Y2CBr2 (space group P-3m1, #164)
functional: r2SCAN+rVV10
formation energy: -1.56 eV/atom

CaSn (space group Cmmm, #65), wavelength: 555, thickness: 10
functional: PBEsol
yellowness b*: 4
chroma C*: 5
share of sunlight that a flat surface absorbs: 40 %
transmittance of daylight through a film 10 nm thick: 31 %
width of the hyperbolic range of photon energy: 0.21 eV
contrast of the reflectance between polarisations at 555 nm: 11 points

CsHg2ScCl6 (space group Cm)
functional: r2SCAN+rVV10
volume: 27.2 Å³/atom

HfSiS (space group P4/nmm)
functional: r2SCAN, for the best-conducting or the mean polarisation
energy of the lowest plasmon for the best-conducting or the mean polarisation: 20.93 eV

Ba(IO3)2 (barium iodate) (space group R3, #146)
functional: r2SCAN
formation energy: -1.04 eV/atom
experiment: Ba(IO3)2 (C2/c): formation enthalpy -1027 kJ/mol (298 K)

YGeTe3 (space group R-3, #148)
functional: optB86b-vdW
volume: 33.1 Å³/atom

TiO(SO4) (titanium oxide sulfate) (space group Cc, #9)
functional: r2SCAN+D4
volume: 11.8 Å³/atom
experiment: TiO(SO4) (Pnma): volume 12.95 Å³/atom (298 K, diffraction)

AgAuS (space group C2/m, #12)
functional: PBEsol
volume: 19.3 Å³/atom

CaNiN (calcium nickel nitride) (space group P4/mmm, #123), compare: structure
functional: PBEsol
volume in PBEsol: 14.50 Å³ per atom
formation energy in PBEsol: -0.713 eV per atom
experiment: CaNiN (P42/mmc): volume 14.98 Å³/atom (diffraction)

La2ZnSnO6 (space group R-3)
functional: r2SCAN
net magnetic moment: 0.00 μB/atom

ThPoO4 (space group P4/mmm)
functional: r2SCAN
formation energy: -2.58 eV/atom

K2S3 (dipotassium trisulfide) (space group Cmc21, #36)
functional: r2SCAN
electronic permittivity by r2SCAN: 3.87